DFT results

Compound & Space group & System & lab value & Theory & Remark & Result \\
\hline
Ti2ZrPb3O9 & P4mm, no. 99 & +0.75% biaxial strain in the (001) plane & - & DFT (PBE) & - & perpendicular strain ε_⊥ along the (001) normal -2.343 % \\
Al3CoTaTi & Amm2, no. 38 & +0.75% biaxial strain in the (010) plane & - & WC & - & D(E) averaged from about 0.2 eV below to about 0.2 eV above E_F 0.459 states/eV per atom \\
ZrOSe & F-43m, no. 216 & - & - & DFT (PBEsol) & - & mean atomic volume 17.4 A^3/atom \\
AlInO3 & R3m, no. 160 & - & - & DFT (PBE) & - & mean atomic volume 10.9 A^3/atom \\
MoTiS2Se2 & P3m1, no. 156 & - & - & PBE+D3(BJ) & - & mean atomic volume 19.0 A^3/atom \\
zinc-blende SiGe & - & - & Si0.5Ge0.5 (diamond-type random alloy, Fd-3m): highest zone-centre phonon 490 cm⁻¹ (film, 300 K, Raman scattering) & PET-OMat-S (machine-learned potential) & without LO-TO splitting & top zone-centre optical mode 399 cm^-1 \\
ZrTiTe4 & P2/m, no. 10 & +1.2% uniaxial strain along [010] & - & rev-vdW-DF2 & - & longest Ti bond length in the first coordination shell 2.805 Å; average strain perpendicular to the loading direction -0.291 % \\
WPN3 & Amm2 & +2% biaxial strain in the (010) plane & - & DFT (PBEsol) & - & length of lattice vector a 2.810 Å; b 5.260 Å; c lattice constant 9.237 Å; density 6.247 g/cm³; mean distance to the closest neighbouring atom 1.721 Å; smallest first-neighbour distance of tungsten 2.025 Å \\
Cd7Si & P4/mmm, no. 123 & -0.5% uniaxial strain along [001] & - & DFT (PBEsol) & doubtful: the k-mesh, or the interpolation on it, may be too coarse & E_strained − E_unstrained 0.160 meV atom⁻¹ \\
Zn4Mn3Fe & P4/mmm, no. 123 & +1% biaxial strain in the (001) plane & - & PBE+rVV10L & - & D(E) averaged from about 0.2 eV below to about 0.2 eV above E_F 0.624 states/eV per atom; near-E_F spin polarization -38.83 %; maximum local spin moment 2.868 Bohr magnetons \\
GeAsSe & - & two-dimensional crystal & - & HSE06@PBE & - & calculated band gap 2.55 eV \\
SnSi2O6 & C222 & +3% biaxial strain in the (100) plane, other dimensions held & - & MACE-MPA-0 (machine-learned potential) & - & E_strained − E_unstrained 17.46 meV atom⁻¹; average in-plane stress (σ_xx + σ_yy)/2 (tensile > 0) 5.431 GPa \\
In (indium) & R-3m, no. 166 & - & In (I4/mmm): volume 26.14 Å³/atom (diffraction) & DFT (r2SCAN) & - & mean atomic volume 26.4 A^3/atom \\
tetragonal lanthanum vanadate & I4_1/amd, no. 141 & +2% biaxial strain in the (100) plane, other dimensions held & - & DFT (PBE) & - & mean distance to the closest neighbouring atom 1.864 Å; smallest first-neighbour distance of vanadium 1.734 Å; longest V bond length in the first coordination shell 1.740 Å \\
BiAgF4 & Cmmm, no. 65 & - & - & PET-MAD-S 1.6 (machine-learned potential) & without LO-TO splitting & top zone-centre optical mode 433 cm^-1 \\
Sn2SSe & Amm2 & -1% biaxial strain in the (001) plane & - & rev-vdW-DF2 & doubtful & calculated lowest direct bandgap 0.880 eV \\
delta-MgB2H8 & - & +0.5% biaxial strain in the (100) plane & - & MACE-MPA-0 (machine-learned potential) & - & E_strained − E_unstrained 0.065 meV atom⁻¹; average in-plane stress (σ_xx + σ_yy)/2 (tensile > 0) 0.238 GPa \\
Ge3Si3N8 & C2, no. 5 & +2.4% biaxial strain in the (010) plane & - & PBE0@PBE & - & calculated band gap 4.63 eV \\
CuNaSe & P4/nmm, no. 129 & +0.8% biaxial strain in the (110) plane & - & DFT (PBE) & - & perpendicular strain ε_⊥ along the (110) normal -0.802 % \\
AlGaInAs3 & P1, no. 1 & - & - & PET-OMAD-S (machine-learned potential) & - & formation enthalpy -0.30 eV/atom \\
Mn3Pd2O8 & R-3m, no. 166 & - & - & DFT (r2SCAN) & - & maximum local spin moment 2.950 Bohr magnetons \\
SnMgS2 & P4mm, no. 99 & - & - & rev-vdW-DF2 & - & hole eff. mass (directional harmonic avg.) 0.727 mₑ \\
rock-salt silver(I) bromide & Fm-3m, no. 225 & -1% biaxial strain in the (111) plane & - & DFT (r2SCAN) & - & minimum optical phonon frequency ω_min at the Γ point (imaginary modes negative) 82.63 cm^-1 \\
HFeSe2 & Pnnm & - & - & WC & - & net magnetization 0.29 Bohr magnetons per atom \\
In2SeS & - & two-dimensional crystal & - & DFT (r2SCAN) & - & calculated lowest direct bandgap 2.136 eV \\
MnW3 & R-3m, no. 166 & - & - & vdW-DF-C09 & - & net magnetization 0.30 Bohr magnetons per atom \\
Cd6Se5Te & R3 & - & - & MACE-MPA-0 (machine-learned potential) & - & formation enthalpy -0.61 eV/atom \\
VCoS2Br2 & - & two-dimensional crystal, +1.5% biaxial strain in its plane & - & RPBE & - & maximum local spin moment 1.649 Bohr magnetons \\
GaInO3 & R-3c & - & - & DFT (r2SCAN) & - & hole eff. mass (directional harmonic avg.) 1.401 mₑ \\
Ag3InO2 & Cmme, no. 67 & - & - & DFT (PBEsol) & - & D(E) averaged from about 0.4 eV below to about 0.4 eV above E_F 0.134 states/eV per atom \\
Sn3NbS8 & - & two-dimensional crystal & - & DFT (PBEsol) & - & D(E) averaged from about 0.2 eV below to about 0.2 eV above E_F 0.359 states/eV per atom \\
rutile tungsten dioxide & P4_2/mnm, no. 136 & - & WO2 (P21/c): formation enthalpy -570 kJ/mol (298 K) & DFT (PBEsol) & - & formation enthalpy -1.97 eV/atom \\